- RuTiO4 (space group Cmmm, No. 65), (010) slab, d_slab = 9.9 Å: GGA-PBEsol mean distance to the nearest neighbour 1.900 Å, distance between the film's outermost nuclei 9.039 Å, shortest distance between two atoms 1.808 Å
- awaruite (FeNi3): EAM (force field) volume 11.1 Å³ per atom; vs measured: volume = 11.14 Å³/atom (diffraction)
- Mo2TiHfSi4 (space group C2/m, No. 12), (100) slab, d_slab = 6.3 Å: r²SCAN work function 3.93 eV
- PtCo (space group Pmma, No. 51), (001) slab, d_slab = 4.6 Å: GGA-PBEsol work function 5.45 eV
- NiPdIr2Si3Ge (space group Pm, No. 6): LDA volume 13.8 Å³ per atom
- TaWS4, sheet: GGA-PBEsol density of states within about 0.4 eV of the Fermi level 0.448 states/eV per atom
- CsCl-type caesium hydride: GGA-PBEsol theoretical band gap 2.37 eV; vs measured: CsH (Fm-3m): band gap = 4.4 eV (at zero pressure)
- Cd3S2Se (space group Imm2), neutral Cd vacancy (next to 2 S and 2 Se), 30-atom cell, from the pure elements: revTPSS (remark: doubtful: it includes the strain energy of another functional's geometry) formation energy 3.12 eV
- VTl3SeS3 (space group R3m, No. 160): TPSS hole mass (harmonic mean over directions) 0.822 m_e
- B-ditantalum pentoxide (space group C2/c, No. 15), (001) slab, d_slab = 8.1 Å: GGA-PBEsol theoretical band gap 2.93 eV; vs measured: bulk Ta2O5 (Amm2): band gap = 4.0 eV (powder, diffuse reflectance)
- rock-salt BaSe (space group Fm-3m): GGA-PBEsol volume 35.4 Å³ per atom; vs measured: volume = 35.94 Å³/atom (diffraction)
- IrRu (space group R-3m, No. 166), (11-20) slab, d_slab = 8.1 Å: GGA-PBEsol density of states within about 0.2 eV of the Fermi level 1.279 states/eV per atom
- Ni4Ir2FeGe (space group Pmmm, No. 47), Cu-for-Ni substitution, (100) biaxial strain ε∥ = -0.5% (ordered-cell indexing), 25% Cu: GGA-PBE density of states within about 0.4 eV of the Fermi level 0.828 states/eV per atom, spin polarisation near the Fermi level -20.14 %, net spin moment of the cell 4.906 μB, largest spin moment on one atom 2.884 μB
- Al3InAs2Sb2 (space group Pm, No. 6): PET-OMAD-S (machine-learned potential) bulk modulus 55 GPa
- ordered BaI0.25Cl1.75 (space group Pm, No. 6): PBEsol+D3(BJ) theoretical widest gap near the Fermi level 4.231 eV, theoretical gap between filled and empty levels 4.231 eV
- α-titanium, (10-10) slab, d_slab = 5.1 Å: GGA-PBEsol work function 4.04 eV; vs measured: Ti (hcp, P63/mmc): work function = 4.33 eV